Calculated properties

## Mg1 S2 Se1 Zn2 (space group No. 119)
HSE06@PBE results
computed minimum direct energy gap: 3.105 eV

## Ru2GeHf (space group P4/mmm)
GGA-PBE results
C33: 361.8 GPa
C44: 40.60 GPa
Hill-averaged Poisson ratio: 0.346
longitudinal wave velocity of the polycrystalline aggregate: 4.929 km s⁻¹
polycrystalline shear wave velocity: 2.392 km s⁻¹
elastic-constant Debye temperature T$_{D}$: 320.2 K

## rhombohedral potassium metaniobate (space group No. 160), under uniaxial strain of +1% in the [0001] direction, other dimensions fixed
GGA-PBEsol results
mean nearest-neighbour distance: 2.072 Å
shortest Nb–X distance (X in the first shell): 1.898 Å
distance from Nb to its farthest first-shell neighbor: 2.129 Å

## elemental sodium (space group No. 12)
PET-OMAD-S (machine-learned potential) results
remark: doubtful
mean atomic volume: 36.4 Å3/atom
observed: Na (Im-3m): volume = 39.49 Å³/atom (293 K, diffraction)